Formula	Space group	System	Theory	Remark	Result	lab value
Ir2MnSn	P4/mmm	-	r2SCAN meta-GGA	-	largest atomic moment 3.92 μB; magnetisation 0.00 T; size of the spin polarisation at Fermi level 0.00 %; lead of parallel spins over the best other order -95 meV per magnetic atom	-
SrMn2As2	Pnma	-	HSE06 hybrid DFT	-	calculated band gap 1.68 eV	-
Zr4PtSi4	C2/m	(112) surface	r2SCAN meta-GGA	-	surface energy 1.74 J/m²	-
(101) Lu2Ta3ReRu9Sn5 surface	I-4m2	-	r2SCAN meta-GGA	-	surface energy 2.24 J/m²	-
Ta2Mo2O11	R-3m	-	r²SCAN+rVV10	-	magnetic moment 0.00 μB per atom	-
LiFe4N4	P21/m	-	r2SCAN meta-GGA	-	volume 10.8 Å³ per atom	-
Hf3V2C2	I4/mmm	-	DFT (PBEsol)	-	formation energy -0.46 eV per atom	-
NiSnO3	R-3	-	r²SCAN+U+rVV10	-	formation energy -1.63 eV per atom	-
Cr2Co4P3	Pnma	-	r²SCAN+DMFT at 600 K with a fixed double counting, paramagnetic	-	instantaneous local moment by DMFT 2.66 μB; lasting local moment by DMFT 1.88 μB	-
simple cubic BaBiO3	-	-	r2SCAN meta-GGA	the crystal is unstable	energy given off on taking up O2 0.93 eV per molecule	-
Tl2HgGeTe4	I-42m	-	r²SCAN+rVV10	-	bulk modulus 28 GPa	-
Ti2GeO3	Amm2	-	r²SCAN+U	-	calculated band gap 0.06 eV	-
AlTi2N3	P63/mmc	-	r2SCAN meta-GGA	-	volume 9.2 Å³ per atom	-
InRhVO6	P-1	-	r2SCAN meta-GGA	the magnetic order is undecided	magnetic moment 0.10 μB per atom	-
Cd2Os2O7	Fd-3m	-	r2SCAN meta-GGA	-	bulk modulus 188 GPa	bulk modulus 190.4 GPa (pyrochlore, single crystal, 4 K, high-pressure single-crystal X-ray diffraction)
NiTi2S4	C2/m	-	r2SCAN meta-GGA	-	volume 16.3 Å³ per atom	-
FeNi	R-3m	-	r2SCAN meta-GGA	-	magnetic moment 1.76 μB per atom	Fe0.5Ni0.5 (alloy, Fm-3m): saturation moment per atom 1.56 μB (single crystal, 300 K, disordered, volume magnetization)
Th2BeSi3	Fmmm	-	r2SCAN meta-GGA	-	bulk modulus 118 GPa	-
Li3NbO3	Pmn21	-	r2SCAN meta-GGA	-	density 4.17 g/cm³; energy above competing phases 52 meV/atom; cohesive energy 5.10 eV/atom	-
Ta5AuC4	P63/mmc	-	DFT (PBEsol)	-	magnetic moment 0.00 μB per atom	-
Au2Hf2O5	P21/c	-	r2SCAN meta-GGA	-	magnetic moment 0.00 μB per atom	-
Bi2ZrSnS6	P21/m	-	r²SCAN+rVV10	-	density 5.82 g/cm³; energy above competing phases 48 meV/atom; cohesive energy 4.13 eV/atom	-
Lu2MgWO4N2	P21	-	r²SCANh	-	volume 11.4 Å³ per atom	-
ilmenite-type ZnGeO3	R-3	-	r2SCAN meta-GGA	-	shear modulus 63 GPa; Young's modulus 171 GPa	-